Calculated properties

monoclinic ordered In$_{0.5}$Ga$_{1.5}$O$_3$ (Cm, no. 8), pressurized to 3 GPa | MACE-MPA-0 (machine-learned potential) | mean atomic volume: 11.2 Å³ per atom
InBAs2 (P-4m2), +4.5% biaxial strain in the (001) plane | LDA | mean atomic volume: 20.7 Å³ per atom
monoclinic ordered Sc$_{0.75}$In$_{0.25}$N (C2/m, no. 12), ε$_{biax}$ = -1% in the (001) plane | PET-MAD-S 1.6 (machine-learned potential) | mean atomic volume: 11.5 Å³ per atom
cubic iron (Fm$\bar{3}$m, no. 225) | PBE (remark: doubtful) | mean atomic volume: 10.3 Å³ per atom; vs expt.: volume = 11.58 Å³/atom (diffraction)
cubic BiBa$_2$SbO$_6$, ε$_{biax}$ = +2.4% in the (001) plane | PBE | mean atomic volume: 16.8 Å³ per atom; vs expt.: unstrained BiBa2SbO6 (Fm-3m): volume = 15.79 Å³/atom (diffraction)
orthorhombic Ga$_6$Fe$_6$Y (Immm, no. 71) | PBE | mean atomic volume: 14.2 Å³ per atom
trigonal MoNbN$_2$ (P$\bar{3}$m1, no. 164), ε$_{biax}$ = +1% in the (0001) plane | PBEsol | mean atomic volume: 10.3 Å³ per atom
rock-salt TlBr (Fm-3m) | PBEsol | mean atomic volume: 35.0 Å³ per atom; vs expt.: TlBr (Pm-3m): volume = 31.52 Å³/atom (diffraction)